{"formula": "copper iron selenide", "sg": "P-42m, No. 111", "xc": "rVV10", "formation energy per atom [eV atom⁻¹]": -0.22}
{"formula": "fluorite-type CoSi2", "sg": "Fm-3m", "xc": "PBEsol", "formation energy per atom [eV atom⁻¹]": -0.58, "experiment": "formation enthalpy = -24.6 kcal/mol (298 K)"}
{"formula": "CeRu2Si2", "sg": "I4/mmm", "xc": "PBE", "atomic volume [Å3/atom]": 17.1, "experiment": "volume = 17.15 Å³/atom (diffraction)"}
{"formula": "L12 PdCu3", "sg": "Pm-3m, No. 221", "xc": "HSE06", "atomic volume [Å3/atom]": 12.8, "experiment": "volume = 12.56 Å³/atom (diffraction)"}
{"formula": "gallium arsenide", "case": "r2SCAN-optimized structure", "xc": "B3LYP", "calculated bandgap energy [eV]": 1.44, "experiment": "band gap = 1.42 eV (cubic, direct)"}
{"formula": "A15 V3Ir", "sg": "Pm-3n", "xc": "PBEsol", "atomic volume [Å3/atom]": 13.2, "experiment": "volume = 13.70 Å³/atom (diffraction)"}
{"formula": "NaB3O5", "sg": "P21/c", "xc": "optB86b-vdW", "formation energy per atom [eV atom⁻¹]": -2.49, "experiment": "formation enthalpy = -2.6476 eV/atom (monoclinic, 298 K)"}
{"formula": "L12 ZrRh3", "xc": "r2SCANh", "polycrystalline shear modulus G [GPa]": 132, "E_iso [GPa]": 335, "polycrystalline Poisson's ratio ν": 0.267, "c11 [GPa]": 370, "c12 [GPa]": 174, "c13 [GPa]": 174}